{"formula": "TaAlB", "sg": "Cmcm", "xc": "r2SCAN+SOC", "calculated band-gap energy [eV]": 0.00}
{"formula": "SrAu2Zn", "sg": "R-3m", "xc": "DFT (PBEsol)", "calculated band-gap energy [eV]": 0.00}
{"formula": "Ti2Cd", "sg": "P6_3/mmc", "xc": "HISS", "calculated band-gap energy [eV]": 0.00}
{"formula": "Ti2NP", "sg": "P63/mmc", "xc": "hybrid DFT (HSE06)", "calculated band-gap energy [eV]": 0.00}
{"formula": "ZnMg3S3Se", "sg": "R3m", "case": "+1.5% biaxial strain in the (11-20) plane", "xc": "DFT (r2SCAN)", "calculated band-gap energy [eV]": 2.62}
{"formula": "Tl2NiBr5", "sg": "I4mm", "xc": "PBE0", "remark": "doubtful: the step to a band edge, which was taken from another method's bands, may not hold here", "calculated band-gap energy [eV]": 1.47}
{"formula": "MgSnTe2", "sg": "R-3m", "case": "pressure: 1.5 GPa", "xc": "HSE12s", "calculated band-gap energy [eV]": 0.00}
{"formula": "LiBSe2", "sg": "I-42d", "case": "pressure: 4.5 GPa", "xc": "rMGGAC", "calculated band-gap energy [eV]": 2.51}
{"formula": "Lu2Si2Se7", "sg": "C2/m", "xc": "DD-r2SCANH", "calculated band-gap energy [eV]": 1.66}
{"formula": "ZnAu", "sg": "P-3m1", "case": "3 + 3 superlattice", "xc": "hybrid DFT (HSE06)", "calculated band-gap energy [eV]": 0.00, "experiment": "ZnAu (CsCl type, Pm-3m): band gap 0 eV (a metal, no gap)"}
{"formula": "Ca3Ti2O7", "sg": "I4/mmm", "xc": "mBJ", "calculated band-gap energy [eV]": 2.98, "experiment": "Ca3Ti2O7 (Cmc21): band gap 3.94 eV (single crystal, 300 K, optical absorption)"}
{"formula": "ZrNi2Si2", "sg": "Fmmm", "xc": "DFT (r2SCAN)", "calculated band-gap energy [eV]": 0.00}
{"formula": "Bi3AsTe6", "sg": "R3m", "xc": "HSEsol", "calculated band-gap energy [eV]": 0.57}
{"formula": "CdIn2GeAs4", "sg": "I-42m", "case": "in the CdIn2SiAs4 lattice", "xc": "HISS+SOC", "calculated band-gap energy [eV]": 0.91}
{"formula": "ordered YAl0.5Ga0.5N2", "sg": "C2/m", "xc": "DFT (r2SCAN)", "calculated band-gap energy [eV]": 1.51}
{"formula": "KLiSe", "sg": "P-6m2", "xc": "QSGW", "calculated band-gap energy [eV]": 4.52}